{"compound": "Tm2Pt", "space_group": "Pnma", "method": "r2SCAN", "remark": "4f moments left out", "total magnetic moment per atom [μ_B/atom]": 0.0}
{"compound": "AgTeO3", "space_group": "P21/c", "method": "r2SCAN", "computed band gap Eg [eV]": 2.0}
{"compound": "Sn2GeF6", "space_group": "P-1", "system": "(100) facet", "method": "DD-RSH-CAM, as a correction to r²SCAN", "depth of the DD-RSH-CAM conduction band minimum below the vacuum level [eV]": 1.52, "ionisation potential of the most stable crystal face calculated with DD-RSH-CAM [eV]": 7.26}
{"compound": "Cs3Ba2TaO6", "space_group": "C2/m", "method": "r²SCAN+rVV10", "modulus of rigidity [GPa]": 31, "Young's modulus [GPa]": 81}
{"compound": "Mo17TcS36", "space_group": "Amm2", "method": "HSE06+D3", "remark": "the magnetic order is undecided", "highest magnetic moment on any atom [μ_B]": 0.45, "magnetisation μ0M [T]": 0.01}
{"compound": "AgAsS2", "space_group": "P-1", "method": "PBEsol", "volume per atom [Å³/atom]": 22, "experiment": "AgAsS2 (R-3): volume = 21.44 Å³/atom (diffraction)"}
{"compound": "TiCoP", "space_group": "Pnma", "system": "(210) facet", "method": "RPBE", "RPBE E_ads(N2, molecular) [eV]": -0.40}
{"compound": "Ta5Se2", "space_group": "I4/mmm", "system": "(001) facet", "method": "r²SCAN+rVV10", "E_vac − EF [eV]": 3.9}